monoclinic TaHf₃Si₃Ge (Pm); rSCAN (remark: doubtful: the cells may differ in a second way, such as a distortion that only some of them made, so their differences needn't come from the stated change); DOS within ~0.2 eV of EF: 0.369 states/eV per atom
SnPtTe4 (P-3m1); LDA+SOC; DOS within ~0.2 eV of EF: 0.511 states/eV per atom
Mo3SiO4 (Imm2); DFT-PBEsol; DOS within ~0.2 eV of EF: 0.565 states/eV per atom
rhombohedral Ge₂Hf₃C₃Sn₂ (R3m); DFT-r2SCAN; DOS within ~0.2 eV of EF: 0.255 states/eV per atom
tetragonal PbSnO₂S (I4mm); WC; DOS within ~0.2 eV of EF: 0.349 states/eV per atom
monoclinic Co₂Ag₂In₃Al₃ (Pm), biaxial ε∥ = -3%, (001) plane; vdW-DF-C09 (remark: doubtful); DOS within ~0.2 eV of EF: 0.344 states/eV per atom; energy relative to the unstrained structure: 14.64 meV atom⁻¹
CoPdNi2Ge4 (Pm), -3.6% biaxial strain in the (001) plane; DFT-PBEsol; DOS within ~0.2 eV of EF: 0.337 states/eV per atom; energy relative to the unstrained structure: 27.77 meV atom⁻¹; avg. in-plane stress (+ = tension): -9.125 GPa
tetragonal VSi₂ (I4/mmm), fixed WSi₂ cell; DFT-PBE; DOS within ~0.2 eV of EF: 0.444 states/eV per atom; Fermi-surface average of vF: 4.797 10⁵ m/s
tetragonal CaPd₂As₂ (I4/mmm), biaxial ε∥ = +3%, (001) plane; DFT-r2SCAN; DOS within ~0.2 eV of EF: 0.367 states/eV per atom; energy relative to the unstrained structure: 10.94 meV atom⁻¹; avg. in-plane stress (+ = tension): 2.975 GPa
alpha-ThSi2-type LaSi₂ (I4₁/amd), shear strain of +6.75% between the [110] and [001] directions; DFT-PBE; DOS within ~0.2 eV of EF: 0.495 states/eV per atom; energy relative to the unstrained structure: 13.01 meV atom⁻¹; shearing stress: 2.833 GPa
tetragonal ZrWZn₆ (P4/mmm); DFT-PBE; DOS within ~0.2 eV of EF: 0.293 states/eV per atom
hexagonal TaNbN₂ (P-6m2), shear strain of +1.8% between the [1-100] and [0001] directions; DFT-r2SCAN; DOS within ~0.2 eV of EF: 0.168 states/eV per atom; Fermi-surface average of vF: 4.628 10⁵ m/s
Pd, -0.5% strain applied along the [111] axis; DFT-PBEsol; DOS within ~0.2 eV of EF: 2.135 states/eV per atom; Fermi-surface average of vF: 2.963 10⁵ m/s; energy relative to the unstrained structure: 0.244 meV atom⁻¹; applied uniaxial stress (σ > 0 for tension): -1.024 GPa
VNbCN (P3m1); SCAN; DOS within ~0.2 eV of EF: 0.501 states/eV per atom; Fermi-surface average of vF: 3.582 10⁵ m/s
YCo5 (P6/mmm), -0.75% uniaxial strain along [0001]; DFT-PBEsol; DOS within ~0.2 eV of EF: 1.591 states/eV per atom; degree of spin polarisation around EF: -75.44 %; maximum local spin moment: 1.452 μB; energy relative to the unstrained structure: 0.600 meV atom⁻¹; applied uniaxial stress (σ > 0 for tension): -1.755 GPa [measured: unstrained YCo5 (CaCu5 type, P6/mmm): ordered moment = 1.74 μB (for Co, neutron diffraction)]
CaCu5-type LaCo₅ (P6/mmm), ε_biax = +1.6% in the (11-20) plane, all other strains zero; DFT-PBEsol; DOS within ~0.2 eV of EF: 1.598 states/eV per atom; degree of spin polarisation around EF: -80.44 %; maximum local spin moment: 1.479 μB; avg. in-plane stress (+ = tension): 4.838 GPa [measured: unstrained LaCo5 (P6/mmm): ordered moment = 1.76 μB (for Co, 293 K, time-of-flight neutron powder diffraction)]
Nb4ZrN5 (R-3m), at 6 GPa; DFT (LDA); DOS within ~0.2 eV of EF: 0.414 states/eV per atom
Eu2InAl3 (R-3m); DFT-PBEsol (remark: doubtful); DOS within ~0.2 eV of EF: 1.254 states/eV per atom; degree of spin polarisation around EF: 63.06 %
monoclinic HfZrTi₂Si₄ (Pm); DFT-PBE; DOS within ~0.2 eV of EF: 0.283 states/eV per atom
hexagonal VGaP (P-62m), fixed TaGaP cell; DFT-PBEsol; DOS within ~0.2 eV of EF: 0.822 states/eV per atom
tetragonal CuO (P4₂/mmc), biaxial ε∥ = +3%, (100) plane; DFT-PBE; DOS within ~0.2 eV of EF: 0.552 states/eV per atom; Fermi-surface average of vF: 3.011 10⁵ m/s
trigonal NbWSe₂Te₂ (P3m1), biaxial ε∥ = -3%, (0001) plane; DFT (LDA); DOS within ~0.2 eV of EF: 0.804 states/eV per atom; energy relative to the unstrained structure: 24.22 meV atom⁻¹; avg. in-plane stress (+ = tension): -5.366 GPa
trigonal VMoBr₆ (P-31m); r²SCAN+rVV10; DOS within ~0.2 eV of EF: 0.184 states/eV per atom; degree of spin polarisation around EF: 87.58 %; maximum local spin moment: 2.330 μB
tetragonal PtCd₂Zn (P4/mmm), +1% strain applied along the [001] axis; DFT-PBE; DOS within ~0.2 eV of EF: 0.341 states/eV per atom; Fermi-surface average of vF: 9.746 10⁵ m/s